Calculated properties

Within HISS, Ta5Cu (space group Cmmm) is found to have a calculated band gap of 0.00 eV. Cd2HgZnSe4 (space group I-4) was studied in HSE06, where its calculated band gap equals 1.20 eV. CdRh2O4 (space group Fd-3m) (on the lattice of ZnRh2O4) was studied in DD-RSH-CAM, where its calculated band gap equals 3.88 eV. Within r2SCAN, BaSrSn2Se4 (space group P2/m) is found to have a calculated band gap of 1.31 eV. Within HSE06, Pd3TeSe5 (space group R3) is found to have a calculated band gap of 0.00 eV. Within HSE06, FeB-type titanium monosilicide ((100) plane strained biaxially by +1.6%, remaining dimensions unchanged) is found to have a calculated band gap of 0.00 eV. Experimentally, unstrained TiSi (Pnma) has a band gap of 0 eV (metallic, no gap). Ti2Pt2GeSi (space group R3m) (biaxially strained by -3% in the (0001) plane) was studied in HSE06, where its calculated band gap equals 1.55 eV. Ge5SSe2Te2 (space group R3m) (biaxially strained by -1% in the (0001) plane) was studied in HSE06, where its calculated band gap equals 0.27 eV. Mg3Cd3Se2Te4 (space group P3m1) ((0001) plane strained biaxially by +1%, remaining dimensions unchanged) was studied in r2SCAN, where its calculated band gap equals 1.47 eV. CuAl6Ge2 (space group P-62m) was studied in LDA, where its calculated band gap equals 0.00 eV. zinc-blende gallium mononitride was studied in rSCAN, where its calculated band gap equals 2.14 eV. Experimentally, it has a band gap of 3.24 eV (zincblende, 300 K, direct). Cu2ZnSnS4 (space group I-42m) (+1.5% uniaxial strain along [100]) was studied in HSE06, where its calculated band gap equals 1.22 eV. Al4PAs3 (space group P-4m2) was studied in LDA, where its calculated band gap equals 1.20 eV. Within PBEsol, Hf2Ge (space group I4/mcm) (uniaxially strained by +1% along [110], zero transverse strain) is found to have a calculated band gap of 0.00 eV. Measurements on unstrained Hf2Ge (I4/mcm) find a band gap of 0 eV (metallic, no gap). In5P4Sb (space group I-4m2) was studied in HSE06, where its calculated band gap equals 0.73 eV. Within HSE06, BeZnSeTe (space group Pmm2) (+1% strain applied along the [001] axis) is found to have a calculated band gap of 2.32 eV. Mg2SiGeAs4 (space group I-4) was studied in r2SCAN, where its calculated band gap equals 1.46 eV. nickel arsenide sulfide (NiAsS) (space group Pmn21) was studied in HISS, where its calculated band gap equals 0.00 eV. Nb4Ti3Mo2 (space group P-3m1) was studied in HISS, where its calculated band gap equals 0.00 eV. stannite-type Cu2HgSnTe4 ((001) plane strained biaxially by +2.25%, remaining dimensions unchanged) was studied in HSE06, where its calculated band gap equals 0.32 eV. Within r2SCAN, SrCa3Pb2Sn2O12 (space group P1) is found to have a calculated band gap of 1.91 eV. Within PBEsol, Ta3Pd2 (space group I4/mmm) (on the lattice of V3Pd2) is found to have a calculated band gap of 0.00 eV. Within r²SCAN50, MgInAlO4 (space group R3m) (+2% strain applied along the [0001] axis) is found to have a calculated band gap of 7.63 eV. Sr2Ir2InSi (space group P4mm) was studied in optB86b-vdW, where its calculated band gap equals 0.00 eV.